Calculated properties

r2SCAN gives BaSrNp2N6 (I222, no. 23) a high-frequency dielectric constant of 11.88, a minimum optical vibrational frequency of 39 cm⁻¹, a maximum zone-center phonon frequency with LO-TO splitting of 850 cm⁻¹ and a frequency of Sr vibrating in phase with its periodic images of 98 cm⁻¹. r2SCAN gives Li7Lu2Ir3 (P4/mmm, no. 123) an atomic volume of 18.0 A^3/atom. r2SCAN+rVV10 predicts that PtTaTe5 (Cmcm, no. 63) has a formation energy per atom of -0.39 eV atom⁻¹. r2SCAN predicts that Cs2(HF2)Br (P4/mmm, no. 123) has a crystal density of 4.05 g/cm³, an energy relative to competing phases of 25 meV/atom and an atomization energy per atom of 3.39 eV atom⁻¹. r2SCAN+rVV10 predicts that β-bismuth(I) iodide has an electron DOS mass of 0.40 m0, a minimum directional electron effective mass of 0.11 m0, a m*_e along the heaviest axis of 2.53 m0, a CB to CB+1 separation ΔE at the CBM k-point of 0.65 eV, a valence-band DOS effective mass of 0.46 m0 and a lowest hole effective mass in any crystal direction of 0.40 m0. As measured, it has an electron mass of 0.15 m_e (2.6e+18 carriers per cm³, in the basal plane, Shubnikov-de Haas cyclotron mass). r2SCAN gives KNbMoO6 (Cc, no. 9) an atomic volume of 16.1 A^3/atom. PBEsol gives LiMgIrGe (F-43m, no. 216) (wavelength: 532, thickness: 10) a lowest of the three principal plasma energies of 6.52 eV, a principal plasma energy ratio ħω_p,mid/ħω_p,max of 1, a power reflection coefficient at 532 nm of 43 %, a −ε_1/ε_2 at 532 nm of 0.00, a perceptual lightness L* of 71 and a color coordinate a* of -3. Boltzmann equation in PET-MAD, on a structure that the potential relaxed and DFT didn't gives CsBiO2 (C2/c) (temperature: 300) a wave-like tunneling fraction of κ_L at room temperature from the Boltzmann transport equation with a machine learning potential of 10 %, a Γ_4ph/Γ_total of heat-carrying modes (300 K, BTE, ML potential) of 15 % and a phonon MFP at 50% of cumulative κ_L at room temperature from the Boltzmann transport equation with an MLIP of 11.8 nm. r2SCAN gives BaSrTi2O6 (R3m) a rigidity modulus of 62 GPa and a Young's modulus of 162 GPa. PBEsol gives Zr2PdN (Cmcm, no. 63) a formation energy per atom of -1.29 eV atom⁻¹. r2SCAN gives Ru2NbAl (Fm-3m, no. 225) a magnetic moment of 0.00 μ_B/atom. r2SCAN+rVV10 predicts that ZrSiSe (zirconium silicon selenide) (P4/nmm, no. 129) has a hyperbolic bandwidth of 0.01 eV, a chroma C* of 2, a perceptual lightness L* of 71, a color coordinate a* of -2, a b* of 1 and a lowest of the three principal plasma energies of 1.27 eV. r2SCAN predicts that LuCoC2 (P4/nmm, no. 129) has a magnetic moment of 0.00 μ_B/atom. r2SCAN gives cubic barium dichloride (Fm-3m, no. 225) a high-frequency dielectric constant of 2.80. r2SCAN+rVV10 predicts that Sr2Pt (Fm-3m, no. 225) has a magnetic moment of 0.00 μ_B/atom. r2SCAN, at 300 K with vibrations predicts that LiMgPdSn-type MnFeCoSi has a mean atomic volume at room temperature (r²SCAN, lattice vibrations included) of 10.87 A^3/atom.